formula & symmetry & system & lab value & theory & remark & result \\
\hline
α-tungsten(VI) chloride & - & - & volume = 25.50 Å³/atom (diffraction) & HSE06 & - & volume 35.0 Å³ per atom \\
CsErZnTe$_{3}$ & Cmcm & - & volume = 35.01 Å³/atom (153 K, diffraction) & optB86b-vdW & - & volume 34.9 Å³ per atom \\
M'-YTaO4 & P2/c & on the r2SCAN structure & optical gap = 5.1 eV (at an unstated temperature, from absorption and luminescence, on a powder) & HLE17 & - & theoretical VBM–CBM gap 4.21 eV \\
cubic lutetium(III) oxide & - & - & volume = 14.04 Å³/atom (diffraction) & rev-vdW-DF2 & - & volume 13.9 Å³ per atom \\
Pd$_{2}$Ga & Pnma & - & volume = 14.43 Å³/atom (295 K, diffraction) & vdW-DF-cx & - & volume 14.4 Å³ per atom \\
Pb$_{2}$VO$_{2}$(SeO$_{3}$)$_{2}$Cl & P2$_{1}$ & r2SCAN-optimized structure & - & PBE0 & - & theoretical direct gap E$_{g}$^dir 3.36 eV \\
wurtzite indium(III) nitride & P6$_{3}$mc & - & formation enthalpy = -4.8 kcal/mol (298 K) & PBE & - & formation energy 0.11 eV/atom \\
rock salt silver(I) bromide & Fm$\bar{3}$m & - & formation enthalpy = -23.78 kcal/mol (298.15 K) & r²SCAN-L & - & formation energy -0.44 eV/atom \\
osmium digermanide & C2/m & - & - & RPBE & - & volume 16.3 Å³ per atom \\
beta-ferrous sulphate & - & - & a = 8.704, b = 6.801, c = 4.787 Å (293 K, diffraction, on the paper's own axes) & rev-vdW-DF2 & - & cell length a 8.745 Å; cell parameter along the b axis 6.757 Å; lattice parameter c 4.813 Å \\
cubic zinc telluride & - & - & highest zone-centre phonon = 177 cm⁻¹ (zinc blende, single crystal, 300 K, off-resonance Raman) & rev-vdW-DF2 & without LO-TO splitting & highest phonon wavenumber at q = 0 (without LO–TO splitting) 173 cm-1 \\
Na2Ta4O11 & R-3c & - & smallest direct gap = 4.5 eV (powder, UV-vis diffuse reflectance) & r²SCANh & - & theoretical direct gap E$_{g}$^dir 4.99 eV \\
beta-AgI & P63mc & - & band gap = 2.8 eV & LDA & - & theoretical direct gap E$_{g}$^dir 1.09 eV \\
m-lanthanum orthovanadate & - & r2SCAN-optimized structure & optical gap = 3.4 eV (roughly, from a Tauc plot that assumes an indirect gap, at room temperature, by diffuse reflectance, on a polycrystal) & TASK & - & theoretical VBM–CBM gap 4.31 eV \\
cerium tetraboride & P4/mbm & - & a = 7.205, c = 4.09 Å (UB4 type, X-ray diffraction) & revPBE & - & cell length a 7.207 Å; lattice parameter c 4.094 Å \\
CsBa$_{2}$SnS$_{4}$Cl & P2$_{1}$/c & - & - & PBE & - & cell length a 10.075 Å; lattice parameter c 12.780 Å; lattice angle β 91.16 degrees \\
skutterudite LaRu$_{4}$Sb$_{12}$ & - & - & - & optB88-vdW & - & volume 24.5 Å³ per atom \\
AlB2-type LuB2 & P6/mmm & - & - & PET-MAD (a learned potential that was trained on r²SCAN), at its own relaxed structure and not DFT's & - & formation energy -0.79 eV/atom \\
orthorhombic samarium orthochromite & - & - & - & rVV10 & - & longitudinal acoustic velocity (v$_{L}$) 6.51 km/s; speed of sound (shear) 3.52 km/s; Θ$_{D}$ 514 K \\
wurtzite AlN & P63mc & - & electronic permittivity = 4.6 & RPBE & - & optical dielectric constant 4.57 \\
cubic barium difluoride & - & - & highest zone-centre phonon = 240.9 cm⁻¹ (fluorite, single crystal, 300 K, Raman spectroscopy) & vdW-DF3-opt2 & without LO-TO splitting & highest phonon wavenumber at q = 0 (without LO–TO splitting) 245 cm-1 \\
carobbiite (potassium fluoride) & - & - & volume = 19.11 Å³/atom (diffraction) & AM05 & - & volume 19.4 Å³ per atom \\
lithium metagermanate & Cmc2$_{1}$ & - & volume = 10.66 Å³/atom (diffraction) & B3LYP & - & volume 10.8 Å³ per atom \\
beta-gallia & C2/m & - & volume = 10.44 Å³/atom (273 K, diffraction) & HSEsol & - & volume 10.3 Å³ per atom \\
orthorhombic aluminium tungstate & - & - & - & vdW-DF3-opt2 & - & cell length a 12.604 Å; cell parameter along the b axis 9.107 Å; lattice parameter c 9.186 Å \\
3C-SiC & F-43m & - & smallest direct gap = 6.0 eV (cubic, 300 K) & vdW-DF2 & - & theoretical direct gap E$_{g}$^dir 4.98 eV \\
tetragonal thallium monoselenide & - & - & formation enthalpy = -14.65 kcal/mol (298 K) & AM05 & - & formation energy -0.25 eV/atom \\
MgAl2O4 spinel & Fd-3m & - & longitudinal speed of sound = 9.714 km/s (spinel, single crystal, 298 K, Hill average from single-crystal elastic constants, ultrasonic pulse), transverse speed of sound = 5540 m/s (spinel, polycrystal), Debye temperature = 850 K (spinel, single crystal) & PBE & - & longitudinal acoustic velocity (v$_{L}$) 9.46 km/s; speed of sound (shear) 5.30 km/s; Θ$_{D}$ 809 K \\
O'3-NaNiO2 & C2/m & - & ordered moment = 1 μB (monoclinic Jahn-Teller distorted layered structure, powder, for Ni, neutron diffraction) & LAK & - & local spin moment on Ni 0.88 Bohr magnetons \\
rubidium graphite & Fddd & - & - & revPBE+D3 & - & volume 13.3 Å³ per atom \\
L12 FeNi$_{3}$ & - & - & volume = 11.14 Å³/atom (diffraction) & revPBE & - & volume 11.4 Å³ per atom \\
fluorite terbium(IV) oxide & Fm$\bar{3}$m & explicit 4f valence electrons & formation enthalpy = -971.5 kJ/mol (298 K) & revPBE & - & formation energy -2.86 eV/atom \\